orthorhombic SrHfO₃ (Cmcm, no. 63), N at the O position (site 3 of 3), 4.17% N doping by DFT (r2SCAN) => total magnetization of the cell 1 μ_B, highest spin moment of any atom 0.530 μ_B
trigonal Hg₂Zn₄Se₅Te (P3m1, no. 156) by SevenNet-0+D3(BJ) (machine-learned potential) => E_f -0.45 eV atom⁻¹
cubic ordered Zr₀.₇₅Ti₀.₂₅C (Pm-3m, no. 221), B at the C position (next to 6 Zr), 1-in-16 replacement by DFT (PBEsol) => mean density of states in a window of roughly ±0.4 eV centred on EF 0.180 states/eV per atom
rhombohedral Al₂CS(11-20) surface (R3m, no. 160), film thickness 3.5 Å by PBE0@PBE => calculated electronic band gap 3.37 eV
orthorhombic LaCo₄Ni (Cmmm, no. 65) by DFT (PBEsol) => V/N 13.8 Å3/atom
Zn3O2S (Imm2), (100) surface, 6.9 Å film by DFT (PBE) => mean distance to the closest neighbouring atom 1.990 angstrom, film thickness t from the outermost nuclear positions 6.187 angstrom, closest atom–atom distance 1.877 angstrom
tetragonal YPtCd(110) surface (I4mm, no. 107), film thickness 7.8 Å by PET-OMat-S (machine-learned potential) => E_surf 0.80 J/m2
monoclinic Ti₂NbN₃(100) surface (C2/m, no. 12), film thickness 19.4 Å by DFT (PBE) => calculated electronic band gap 0.00 eV
MgH₂O₂, Li at the Mg position in a sheet, 1-in-7 replacement by PET-OMat-S+D3(BJ) (machine-learned potential) => substitutional energy 4.17 eV
monoclinic CdSnCl₄ (C2/m, no. 12), isolated sheet, thickness of 2 layers by HSE06@PBE => electron affinity χ 3.50 eV
rock-salt TiC (Fm-3m), (001) surface, 6.4 Å film by vdW-DF-C09 (remark: doubtful) => work function φ 4.41 eV; vs experiment: work function 3.8 eV ((001) face, experiment quoted from Oshima et al.)
monoclinic YNbO₄(001) surface (P2/c, no. 13), film thickness 10.5 Å by DFT (PBEsol) => valence band maximum below the vacuum level 7.22 eV
rhombohedral AgBiO₃ (R-3, no. 148) by r²SCAN+D4 => V/N 14.5 Å3/atom; vs experiment: volume 14.81 Å³/atom (diffraction)
monoclinic Mg₂ZnSi₃N₆ (Cm, no. 8) by DFT (PBE) => closest atom–atom distance 1.649 angstrom
monoclinic ordered Ge₁.₅Si₁.₅N₄ (Pm, no. 6), Sb at the Ge position (site 2 of 3), 1-in-6 replacement by DFT (PBE) => cell parameter a 8.115 angstrom, b 3.031 angstrom, c 7.941 angstrom, ⟨d⟩ from the doped site to its 4 NNs 2.033 angstrom
trigonal Mo₇RuN₈ (P-3m1, no. 164) by rSCAN => mean density of states in a window of roughly ±0.4 eV centred on EF 0.480 states/eV per atom